{"formula": "orthorhombic AuAl", "sg": "Pnma", "case": "zinc substituting for aluminum, 12.5% Zn substitution", "xc": "r2SCAN+SOC", "DOS within ~0.4 eV of EF [states/eV per atom]": 0.217}
{"formula": "tetragonal Ru₂CoCuAl₂(110) surface", "sg": "P4/mmm", "case": "6.1 Å thick layer", "xc": "DFT (PBEsol)", "electron work function [eV]": 4.91}
{"formula": "hexagonal MgNiP", "sg": "P6₃/mmc", "case": "tellurium substituting for phosphorus, 1/8 substitution", "xc": "DFT (r2SCAN)", "DOS within ~0.4 eV of EF [states/eV per atom]": 0.429}
{"formula": "monoclinic Fe₄Pt₂Pd₅Ni₅", "sg": "Cm", "xc": "DFT (PBEsol)", "bulk modulus B [GPa]": 217}
{"formula": "tetragonal Zr₃Te₂", "sg": "I4/mmm", "case": "iodine substituting for tellurium, 1/10 substitution", "xc": "DFT (r2SCAN)", "DOS within ~0.4 eV of EF [states/eV per atom]": 0.572}
{"formula": "trigonal InGa₄AlN₆", "sg": "P3", "xc": "DFT (r2SCAN)", "average electron effective mass [m₀]": 0.19}
{"formula": "orthorhombic PtAu₃", "sg": "Pmm2", "case": "palladium substituting for gold (site 1 of 3), 1/24 substitution", "xc": "PET-OMat-S (machine-learned potential)", "ΔE_sub [eV]": -0.25}
{"formula": "FeCo4Ni4", "sg": "I4/mmm", "case": "(001) surface, 5.2 Å film", "xc": "hybrid DFT (HSE06)", "calculated VBM–CBM gap [eV]": 0.00}
{"formula": "BaLa8Ir4", "sg": "C2/m", "case": "(110) surface, 4.1 Å film", "xc": "DFT (r2SCAN)", "remark": "doubtful: it includes the strain energy of another functional's geometry", "specific surface energy [J/m²]": 0.86}
{"formula": "monoclinic Ag₂In₂STe₃", "sg": "C2", "case": "arsenic substituting for sulfur, 1/4 substitution", "xc": "vdW-DF3-opt1", "remark": "doubtful: it includes the strain energy of another functional's geometry", "ΔE_sub [eV]": 1.40}
{"formula": "V4Al3", "sg": "I4/mmm", "xc": "DFT-LDA", "DOS within ~0.2 eV of EF [states/eV per atom]": 0.641}
{"formula": "Ta4Te5S3", "sg": "Pm", "xc": "r2SCAN+D3(BJ)", "remark": "doubtful: it includes the strain energy of another functional's geometry", "E_mix (ref. TaS₂ and TaTe₂, both R3m) [meV per atom]": 7.383}
{"formula": "triclinic SnC₂N₂S₂", "sg": "P1̄", "xc": "mBJ", "calculated maximum bandgap in the neighbourhood of the Fermi energy [eV]": 3.086, "calculated electronic gap between occupied and empty levels [eV]": 3.086, "lab value": "optical gap 3.37 eV (powder, diffuse reflectance)"}
{"formula": "WNi6Ga", "sg": "P4/mmm", "xc": "MS0", "DOS within ~0.4 eV of EF [states/eV per atom]": 0.748}
{"formula": "cubic VCo₃", "sg": "Pm3̄m", "case": "zirconium substituting for vanadium, 1/8 substitution", "xc": "DFT (r2SCAN)", "lattice constant a [angstrom]": 3.503, "mean dopant–neighbour distance over the 12 closest atoms [angstrom]": 2.561, "relative change in volume per atom [%]": 2.307}
{"formula": "Ba2SrCr2O8", "sg": "R3m", "case": "neutral Cr vacancy (site 2 of 2), 26-atom cell", "xc": "DFT (r2SCAN)", "mean outward relaxation of the nearest neighbours around the defect [angstrom]": 0.186, "displacement d_max of the most displaced host atom [angstrom]": 0.306}
{"formula": "monoclinic Ca₂Sb₂O₂Se₃", "sg": "C2/m", "xc": "DFT-LDA", "atomic volume [Å³ per atom]": 20.8}
{"formula": "cubic TiV₂Mo", "sg": "Fm3̄m", "xc": "DFT (PBEsol)", "min. optical phonon freq. at Γ (imag. as negative) [1/cm]": 163.3}
{"formula": "tetragonal Sr₆NbO₈", "sg": "I4/mmm", "case": "nitrogen substituting for oxygen (6-fold site), 1/16 substitution", "xc": "hybrid DFT (HSE06)", "ΔE_sub [eV]": 2.94}
{"formula": "orthorhombic Y₂GeAs(001) surface", "sg": "Cmcm", "case": "4.0 Å thick layer", "xc": "DFT (PBEsol)", "remark": "doubtful: the gap is so narrow that the bands may be crossed or inverted", "calculated minimum direct band gap [eV]": 0.324}
{"formula": "tetragonal Hf₂AgZn₂", "sg": "P4/mbm", "case": "neutral nitrogen interstitial, 30-atom host supercell, chemical potentials taken from the elemental phases", "xc": "hybrid DFT (HSE06)", "remark": "doubtful: it includes the strain energy of another functional's geometry", "energy of formation [eV]": -1.70}
{"formula": "rhombohedral magnesium hafnate", "sg": "R3̄", "xc": "TM", "formation energy from the elements [eV atom⁻¹]": -3.27}
{"formula": "tetragonal V₂MoO₆(001) surface", "sg": "P4₂/mnm", "case": "8.2 Å thick layer", "xc": "hybrid DFT (HSE06)", "remark": "doubtful: it includes the strain energy of another functional's geometry", "specific surface energy [J/m²]": 0.98}
{"formula": "MnNb₂S₆", "case": "neutral sulfur vacancy defect (site 2 of 3) in a sheet, supercell size: 27 atoms", "xc": "DFT (PBEsol)", "remark": "not the ground state", "thickness between the outermost atoms [angstrom]": 3.667, "mean outward relaxation of the nearest neighbours around the defect [angstrom]": 0.095, "displacement d_max of the most displaced host atom [angstrom]": 0.318}
{"formula": "rhombohedral CuO₂Br(112̄0) surface", "sg": "R3̄m", "case": "6.3 Å thick layer", "xc": "hybrid DFT (HSE06)", "remark": "doubtful: it includes the strain energy of another functional's geometry", "specific surface energy [J/m²]": 0.31}
{"formula": "hexagonal Sc₄C₂SbTe(112̄0) surface", "sg": "P6̄m2", "case": "5.2 Å thick layer", "xc": "hybrid DFT (HSE06)", "remark": "doubtful", "electron work function [eV]": 3.65}
{"formula": "tetragonal TiTaNbRu₃(110) surface", "sg": "P4mm", "case": "4.3 Å thick layer", "xc": "HSE03", "DOS within ~0.2 eV of EF [states/eV per atom]": 0.660}
{"formula": "tetragonal Mg₂Cd₃HgTe₆", "sg": "P4̄m2", "case": "neutral cadmium-on-tellurium antisite defect (site 2 of 3), 24-atom host supercell, chemical potentials taken from the elemental phases", "xc": "rev-vdW-DF2", "remark": "doubtful: it includes the strain energy of another functional's geometry", "energy of formation [eV]": 3.26}
{"formula": "W4Mo5", "sg": "I4/mmm", "case": "V substituting for W, 8.33% V", "xc": "DFT (PBEsol)", "DOS within ~0.4 eV of EF [states/eV per atom]": 0.576}
{"formula": "monoclinic WReS₂Se₂", "sg": "Cm", "case": "sheet, 1-layer-thick film", "xc": "r2SCAN+rVV10", "DOS within ~0.2 eV of EF [states/eV per atom]": 0.472}
{"formula": "MgPbP2", "sg": "I-42d", "xc": "DFT (r2SCAN)", "formation energy from the elements [eV atom⁻¹]": -0.22}
{"formula": "hexagonal LaIrSn(101̄0) surface", "sg": "P6̄2m", "case": "19.3 Å thick layer", "xc": "hybrid DFT (HSE06)", "electron work function [eV]": 2.84}